Simulation summary

| crystal | space group | experimental value | functional | result |
|---|---|---|---|---|
| LiSmS2 | P63mc | - | vdW-DF-cx | cell volume per atom 21.1 Å³/atom |
| 1T-cobalt disulfide | - | CoS2 (cubic pyrite, Pa-3): saturation moment per atom 0.3 μB | r2SCAN+rVV10 | total magnetic moment per atom 0.00 μB per atom |
| BaSr4S5 | R-3m | - | r2SCANh | formation enthalpy -2.48 eV/atom |
| thiophosphoryl fluoride | #14 | - | r2SCAN+D4 | calculated band-gap energy 5.43 eV |
| potassium cyanate | #46 | - | r2SCAN | calculated band-gap energy 5.42 eV |
| TbSF | #194 | TbSF (P4/nmm): volume 16.55 Å³/atom (diffraction) | PBE | cell volume per atom 17.2 Å³/atom |
| K2BaSnTe4 | #121 | - | HSE06 | calculated band-gap energy 1.64 eV |
| FeCrO2(OH)2 | #14 | - | r2SCAN | formation enthalpy -1.67 eV/atom |